Task: estimate the PBE result for AuInS2 [C2/m].
Answer: atomic volume 21 A^3/atom

Q: What does PET-OMat-S (machine-learned potential) give for In2BAsSb2 [P3m1, No. 156]?
A: The atomic volume is 28 A^3/atom.

Task: estimate the MACE-MPA-0 (machine-learned potential) result for NiCu9Al2 [P-3m1, No. 164] (at 2.5 GPa).
Answer: atomic volume 12 A^3/atom

Q: What does rigid-ion Morse (force field) give for Si3GeO8 [C2, No. 5]?
A: The atomic volume is 14 A^3/atom.

Task: estimate the PET-MAD-S 1.6 (machine-learned potential) result for Pb6S3SeTe2 [C2/m, No. 12].
Answer: atomic volume 30 A^3/atom

Task: estimate the PBE result for Er3FeGe3 [Cmcm, No. 63].
Answer: atomic volume 20 A^3/atom

In experiments on Au (Fm-3m), the volume is 16.88 Å³/atom (293 K, diffraction).
Task: estimate the EAM (force field) result for Au [R-3m].
Answer: atomic volume 17 A^3/atom

Task: estimate the MACE-MPA-0 (machine-learned potential) result for SrSiSb2 [P3m1, No. 156] (remark: doubtful: it relaxed to a cell whose proportions differ from the given one's by over 8%).
Answer: atomic volume 38 A^3/atom

Task: estimate the PBEsol result for Pb2SnTiO6 [Imm2, No. 44].
Answer: atomic volume 13 A^3/atom

Q: What does r2SCAN give for Sn2SSe [P4/mmm] (+0.8% uniaxial strain along [100])?
A: The atomic volume is 26 A^3/atom.

In the lab, SiC (R3m) shows a volume of 10.36 Å³/atom (diffraction).
Task: estimate the PET-OMAD-S (machine-learned potential) result for SiC [R-3m, No. 166].
Answer: atomic volume 11 A^3/atom

Q: What does MACE-MPA-0 (machine-learned potential) give for MgHgO2 [P3m1]?
A: The atomic volume is 15 A^3/atom.

Task: estimate the PBE+D3 result for NaBiS2 [R-3m] (at 4.5 GPa).
Answer: atomic volume 22 A^3/atom

Experiment gives unstrained CuTaS3 (Pnma) a volume of 19.80 Å³/atom (diffraction).
Task: estimate the PBEsol result for CuTaS3 [Pnma, No. 62] (biaxially strained by -2% in the (001) plane).
Answer: atomic volume 19 A^3/atom

Task: estimate the LDA result for GaB2N2As [P3m1, No. 156].
Answer: atomic volume 10 A^3/atom

Task: estimate the LDA result for CdSbSnI [Pmmn, No. 59] (at 1.5 GPa).
Answer: atomic volume 28 A^3/atom

Task: estimate the PET-OMAD-S+D3(BJ) (machine-learned potential) result for elpasolite Cs2NaYF6.
Answer: atomic volume 18 A^3/atom

Task: estimate the PET-OMat-S (machine-learned potential) result for AuInSSe [R3m, No. 160].
Answer: atomic volume 21 A^3/atom

Q: What does PBE give for Rb4RhAuC4 [P-3m1, No. 164]?
A: The atomic volume is 28 A^3/atom.

Q: What does vdW-DF-cx give for Sr2RuSnO6 [P4/mmm, No. 123] (remark: doubtful)?
A: The atomic volume is 13 A^3/atom.

As measured, InS (Pnnm) has a volume of 23.29 Å³/atom (diffraction).
Q: What does r²SCAN+rVV10 give for InS [C2/m]?
A: The atomic volume is 23 A^3/atom.

Task: estimate the PBEsol result for NbMoCSi [Pmm2, No. 25].
Answer: atomic volume 13 A^3/atom

Task: estimate the PBEsol result for NiSb [P63/mmc] (started as wurtzite).
Answer: atomic volume 20 A^3/atom

Task: estimate the PBE+D3(BJ) result for In2Ga2AlP5 [R3m, No. 160] (at 1 GPa).
Answer: atomic volume 22 A^3/atom

Q: What does revTPSS give for LiTiTe2 [P-3m1]?
A: The atomic volume is 23 A^3/atom.

Q: What does PET-OMAD-S+D3(BJ) (machine-learned potential) give for WMoS3Se [P3m1, No. 156]?
A: The atomic volume is 17 A^3/atom.

Task: estimate the PET-OMat-S (machine-learned potential) result for Mg2MnSe3 [C2/m] (-1% biaxial strain in the (100) plane).
Answer: atomic volume 20 A^3/atom

As measured, ZnSe (F-43m) has a volume of 22.76 Å³/atom (diffraction).
Q: What does SCAN give for rock-salt ZnSe?
A: The atomic volume is 19 A^3/atom.

Q: What does r²SCAN+D3(BJ)-ATM give for SnSi3O8 [Immm, No. 71] (biaxially strained by -3% in the (010) plane)?
A: The atomic volume is 8 A^3/atom.

Q: What does r2SCAN give for Ba2TiPbO6 [P4/mmm, No. 123] (at 10 GPa)?
A: The atomic volume is 13 A^3/atom.

Task: estimate the MACE-MPA-0 (machine-learned potential) result for SnGeSi2O8 [Cmmm, No. 65] (biaxially strained by -0.8% in the (001) plane).
Answer: atomic volume 9 A^3/atom

Q: What does SevenNet-0 (machine-learned potential) give for Ti3Nb2Cr3N8 [Pm] (+3.6% biaxial strain in the (010) plane)?
A: The atomic volume is 10 A^3/atom.